DFT results

## Mn(N2H4)(SO4) (Pccn)
r2SCAN results
vib. free energy (50 K): 175 meV atom⁻¹
vib. free energy (100 K): 173 meV atom⁻¹
vib. free energy (200 K): 166 meV atom⁻¹
vib. free energy (298 K): 154 meV atom⁻¹
vib. free energy (600 K): 92 meV atom⁻¹
vib. free energy (1000 K): -32 meV atom⁻¹

## corundum-type gallium sesquioxide
r2SCAN results
a-axis CTE at 300 K: 6.3 10⁻⁶/K
axial thermal expansivity (1/b)(db/dT) at 300 K: 6.3 10⁻⁶/K
c-axis CTE at 300 K: 8.6 10⁻⁶/K
experimental value: linear thermal expansion coefficient 11 10⁻⁶/K (α (corundum), powder, along c), linear thermal expansion coefficient 9.347 10⁻⁶/K (along c, 273 K, constant)

## BaAlGeH (P3m1)
r2SCAN results
largest ω_LO among the polar modes: 1380 cm⁻¹

## bismuth silicon oxide (I23)
HSE06 results
ε_∞: 5.34
refractive index (RI): 2.31
n_max − n_min: 0.000
reflectance in the transparent region below the gap: 0.157
high-frequency polarizability α_∞: 73.7 Å³ per formula unit
experimental value: electronic permittivity 5.7 (long-wavelength limit of the refractive index squared), refractive index 2.54 (single crystal, at 633 nm)

## CaCl2-type platinic oxide
r2SCAN+SOC results
remark: The undoped crystal's own electrons and holes change the coefficient by 10 μV/K or more up to 10¹⁸ per cm³ at 600 K and up to 10²⁰ at 900 K, and the second set's often at heavier doping and lower temperature too. Those values, of which some even have their sign reversed, hang on the gap, and on giving electrons and holes the same relaxation time. r2SCAN usually makes a gap too narrow. HSE06 gives these bands a gap of 2.04 eV
n_i at 600 K: 3.6e+17 per cm³
n_i at 900 K: 9.9e+18 per cm³

## La6BO6N3 (Cmcm), holes
r2SCAN+SOC results
remark: The undoped crystal's own electrons and holes change the coefficient by 10 μV/K or more up to 10¹⁸ per cm³ at 900 K, and the second set's often at heavier doping and lower temperature too. Those values hang on the gap, and on giving electrons and holes the same relaxation time. r2SCAN usually makes a gap too narrow. HSE06 gives these bands a gap of 2.02 eV
maximum S²σ/τ at 300 K: 8.8 ×10¹⁰ W/(m K² s)
maximum S²σ/τ at 600 K: 12 ×10¹⁰ W/(m K² s)
maximum S²σ/τ at 900 K: 13 ×10¹⁰ W/(m K² s)

## ullmannite-type BiIrTe, at 300 K
r2SCAN results
lattice heat conductivity: 12 W m⁻¹ K⁻¹
lattice thermal conductivity κ_l in the absence of isotopic disorder: 12 W m⁻¹ K⁻¹
lattice thermal conductivity of a polycrystal with 100 nm grains: 6.0 W m⁻¹ K⁻¹
phonon thermal diffusivity: 7.2 mm²/s
constant-volume volumetric heat capacity ρc_v: 1.69 MJ/(m³ K)
anharmonic phonon line width in % of frequency (heat-capacity-weighted average): 0.27

## LaCo3O6 (C2/m)
r2SCAN+U results
distance to the convex hull: 6 meV atom⁻¹
mass per unit volume: 5.90 g cm⁻³